Computed values

Crystal  Symmetry  System  Functional  Remark  Result  measured
HgZn7Te8  Pm  +1.5% biaxial strain in the (010) plane  DFT-LDA  -  computed E$_{g}$ 0.54 eV  -
rhombohedral Hf-Pt-Ni-Sn compound Hf$_{2}$PtNiSn$_{2}$  R3m  -  DFT (PBE)  -  m$_{e}$* 0.78 m₀  -
monoclinic Cd$_{2}$Sn$_{2}$S$_{3}$Se  Cm  -  DFT (PBEsol)  -  average of the 6 shortest interatomic distances from the Cd site 2.759 Å  -
orthorhombic hafnium titanium tantalum nitride (HfTi$_{2}$Ta$_{3}$N$_{6}$)  Pmm2  -  DFT (PBE)  -  average volume per atom 10.6 Å³ per atom  -
monoclinic In$_{4}$Ga$_{2}$Sb$_{3}$As$_{3}$  Cm  -  PBE+SOC  doubtful: it includes the strain energy of another functional's geometry  heat of formation -0.16 eV/atom  -
rhombohedral Ca$_{2}$F$_{3}$Cl  R3m  pressurized to 4 GPa  PET-MAD-S 1.6 (machine-learned potential)  -  average volume per atom 15.7 Å³ per atom  -
orthorhombic ordered Hf$_{0.5}$Ti$_{0.5}$O$_{2}$  Pmn2$_{1}$  pressurized to 2 GPa  vdW-DF-C09  -  computed E$_{g}$ 2.09 eV  Hf0.5Ti0.5O2 (orthorhombic, Pbcn): optical gap 3.42 eV (nanostructure, nanocrystalline sputtered film, allowed indirect transition, optical transmission)
cubic BaTiO3  Pm-3m  -  PET-OMat-S (machine-learned potential)  -  average volume per atom 13.1 Å³ per atom  volume 13.14 Å³/atom (298 K, diffraction)
CoSi  F-43m  -  revPBE  -  computed E$_{g}$ 0.00 eV  -
CoGe  Pm-3m  -  PET-OMat-S (machine-learned potential)  -  compression modulus 146 GPa  -
orthorhombic ordered PdIn$_{0.5}$Al$_{1.5}$  Fmm2  -  MACE-MPA-0 (machine-learned potential)  without LO-TO splitting  maximum zone-center phonon frequency (no LO-TO splitting) 265 cm⁻¹  -
MoAg  R-3m  -  DFT (PBEsol)  -  average volume per atom 15.8 Å³ per atom  -
triclinic Sn$_{4}$Si$_{4}$Te$_{9}$S$_{3}$  P1  at the lattice parameters of Sn$_{4}$Ge$_{4}$Te$_{9}$S$_{3}$  HSE06 hybrid DFT  -  computed smallest valence-to-conduction band gap at the same k-point 1.502 eV  -
cubic lanthanum ruthenium aluminum oxide (La$_{2}$RuAlO$_{6}$)  Fm-3m  -  RPBE  -  net magnetic moment μ 0.06 μB/atom  -
rhombohedral Co-Ag-Sn compound Co$_{3}$Ag$_{3}$Sn$_{2}$  R3m  ferromagnetically ordered  DFT (PBE)  -  cell parameter a 4.425 Å; lattice parameter c 23.65 Å; calculated density 9.167 g/cc; average nearest-neighbour interatomic distance 2.613 Å  -
Ta$_{6}$Co$_{7}$ μ phase  -  -  EAM (force field)  -  compression modulus 170 GPa  -
W2HfCN2  I4/mmm  -  MACE-MPA-0 (machine-learned potential)  -  heat of formation -0.47 eV/atom  -
rhombohedral zirconium vanadium tungsten carbide (ZrVWC$_{2}$)  R3m  under biaxial strain of -1.2% in the (0001) plane  DFT (PBEsol)  -  average volume per atom 11.8 Å³ per atom  -
trigonal FeRhAsBi  P3m1  -  DFT (PBE)  not the ground state  calculated density 9.962 g/cc; average nearest-neighbour interatomic distance 2.553 Å; cell parameter a 3.942 Å; lattice parameter c 5.483 Å; average of the 7 shortest interatomic distances from the Fe site 2.609 Å  -
KTaO3  Pm-3m  +1% biaxial strain in the (001) plane  SevenNet-l3i5 (machine-learned potential)  without LO-TO splitting  maximum zone-center phonon frequency (no LO-TO splitting) 511 cm⁻¹  unstrained KTaO3 (cubic perovskite, Pm-3m): highest zone-centre phonon 838 cm⁻¹ (295 K, infrared reflectance)
hexagonal Ag-Sn compound AgSn  P6$_{3}$/mmc  -  r2SCAN meta-GGA  -  average volume per atom 23.2 Å³ per atom  -
rhombohedral lithium tantalum niobium oxide (Li$_{2}$TaNbO$_{6}$)  R3  under biaxial strain of +2.25% in the (10-10) plane  RPBE  -  elastic strain energy 4.859 meV/atom; mean in-plane normal stress in the tension-positive convention 2.713 GPa  -
half-Heusler TiNiGe  F-43m  -  SevenNet-0+D3(BJ) (machine-learned potential)  without LO-TO splitting  maximum zone-center phonon frequency (no LO-TO splitting) 232 cm⁻¹  -
alpha-HgS  -  -  PET-MAD-S 1.6+D3(BJ) (machine-learned potential)  without LO-TO splitting  maximum zone-center phonon frequency (no LO-TO splitting) 337 cm⁻¹  highest zone-centre phonon 347.6 cm⁻¹ (cinnabar, powder, Raman spectroscopy)